| Formula | Space group | System | Method | Remark | Result | lab value |
|---|---|---|---|---|---|---|
| Ga2 Ni3 Y1 | Cmmm | - | DFT-HSE06 | - | N(E) within ~0.2 eV of E_F 0.558 states/eV per atom | - |
| Mo1 S3 Sn1 Te1 | P3m1 | - | HSE06+D3(BJ) | - | lowest optical phonon frequency at Γ (imaginary shown as negative) 27.38 cm⁻¹ | - |
| MgIn2SnS4 | I-42m | - | r2SCAN+rVV10 | - | cell volume per atom 24.4 A^3/atom | - |
| Na3TaO4 | C2/m | - | DFT-r2SCAN | - | max. Γ phonon freq. (computed cell) 722.6 cm⁻¹ | - |
| As1 Bi2 Sc4 Te1 | Cmmm | - | DFT (LDA) | - | N(E) within ~0.2 eV of E_F 0.404 states/eV per atom | - |
| V3NbC2N2 | Pmm2 | - | r2SCAN-L | - | net magnetization 0.12 μB/atom | - |
| Ge5S3Se2 | C2/m | - | PET-OMAD-S (machine-learned potential) | - | bulk modulus 67 GPa | - |
| Hf2 S10 Sn3 | P-3m1 | - | HSE06+D3(BJ) | without LO-TO splitting | highest phonon wavenumber at q = 0 (without LO–TO splitting) 380 cm⁻¹ | - |
| rock salt CaO | Fm-3m | biaxially strained by -3% in the (111) plane | MS0 | - | calculated E_g 4.28 eV | unstrained CaO (Fm-3m): band gap = 7.03 eV |
| Te2 Ti3 | I4/mmm | - | BEEF-vdW | - | calculated E_g 0.00 eV | - |
| monoclinic WO3 | P21/c | -3% [100] uniaxial strain, lateral dimensions fixed | DFT-HSE06 | - | calculated E_g 3.17 eV | unstrained WO3 (P21/c): band gap = 2.75 eV (crystalline) |
| 2H-YCuO2 | P63/mmc | - | DFT-PBEsol | - | lowest optical phonon frequency at Γ (imaginary shown as negative) 36.11 cm⁻¹; mean phonon thermal conductivity κ_ph at a temperature of 300 K 17.09 W/mK; in-plane (⊥ c) lattice thermal conductivity at 300 K 15.61 W/mK; c-axis lattice thermal conductivity at 300 K 20.05 W/mK; isotopically pure lattice thermal conductivity κ_pure at 300 K, averaged over x, y and z 17.33 W/mK | - |
| Ag2 Ga2 S1 Te3 | C2 | under an applied pressure of 3 GPa | DFT-HSE06 | - | distance from Ga to its farthest first-shell neighbor 2.599 angstrom; (V − V_0)/V_0 -5.426 % | - |
| RbBrCl2 | R-3m | - | DFT-r2SCAN | - | average electron effective mass 1.16 m0 | - |
| Pb5 S2 Sn1 Te4 | Cm | - | DFT-r2SCAN | - | calculated E_g 0.88 eV | - |
| Al5 In1 Sb6 | P3m1 | fixed InGa5Sb6 cell | DFT-r2SCAN | - | avg. NN distance r_NN 2.676 angstrom; avg. NN distance at the Al site (4 neighbors) 2.672 angstrom | - |
| Ba1 C1 Cd1 F2 O3 | P63/m | - | DFT-PBEsol | - | bulk modulus 62 GPa | - |
| B4 V1 | Immm | - | DFT-HSE06 | - | lowest optical phonon frequency at Γ (imaginary shown as negative) 424.2 cm⁻¹ | - |
| Cd1 Cu1 O3 Zn1 | P-3m1 | - | DFT (LDA) | doubtful: it includes the strain energy of another functional's geometry | formation energy per atom -1.11 eV atom⁻¹ | - |
| Ge2TeSe4S2 | C2 | -2% uniaxial strain along [010] | r2SCAN+rVV10 | - | a 6.360 angstrom; unit cell dimension b 10.79 angstrom; lattice constant c 6.241 angstrom; theoretical density 5.064 g/cc; avg. NN distance r_NN 2.503 angstrom; distance from selenium to the closest atom in its first coordination shell 2.544 angstrom | - |
| HfNb2C3 | P-3m1 | - | MACE-MPA-0 (machine-learned potential) | - | cell volume per atom 13.5 A^3/atom | - |
| GaAl3As3Sb | P3m1 | +1.2% biaxial strain in the (0001) plane | MS2 | - | cell volume per atom 24.9 A^3/atom | - |
| Ta1 V5 | Cmmm | fixed TaW5 cell | optB88-vdW | - | calculated E_g 0.00 eV | - |
| Ba4CaTe5 | R-3m | - | DFT-PBEsol | - | bulk modulus 34 GPa | - |
| C2 Hg1 N2 S2 | P21/c | - | r2SCAN+D3(BJ) | without LO-TO splitting | highest phonon wavenumber at q = 0 (without LO–TO splitting) 2191 cm⁻¹ | C2 Hg1 N2 S2 (C2/m): highest zone-centre phonon = 2112 cm⁻¹ (Raman spectroscopy) |
| SnSe2 | R-3m | at 3 GPa | r2SCAN+rVV10 | - | a 3.778 angstrom; lattice constant c 17.92 angstrom; theoretical density 6.220 g/cc; avg. NN distance r_NN 2.688 angstrom; distance from selenium to the closest atom in its first coordination shell 2.688 angstrom; distance from Se to its farthest first-shell neighbor 2.688 angstrom | SnSe2 (trigonal, P-3m1) at ambient pressure: density = 6.01 g/cm³ |
| Pb1 Se2 Te2 Zn3 | Cm | - | DFT-PBEsol | - | cell volume per atom 27.6 A^3/atom | - |
| Cu2 P2 Zr1 | P-3m1 | - | WC | - | N(E) within ~0.2 eV of E_F 0.148 states/eV per atom | - |
| Al1 As3 Ga2 In1 Sb1 | Cm | biaxially strained by +1% in the (100) plane | DFT-PBEsol | doubtful: the gap is so narrow that the bands may be crossed or inverted | calculated E_g 0.07 eV | - |
| Li2ThGeSe2S2 | P2/m | - | TASK | - | reciprocal of the direction-averaged inverse hole effective mass 0.371 m0 | - |
| Ba1 H1 Hg1 P1 | P4/nmm | - | DFT-r2SCAN | - | lowest optical phonon frequency at Γ (imaginary shown as negative) 34.24 cm⁻¹ | - |
| Mg3 S2 Se2 Zn1 | R3m | - | r2SCAN+D3(BJ) | - | formation energy per atom -1.38 eV atom⁻¹ | - |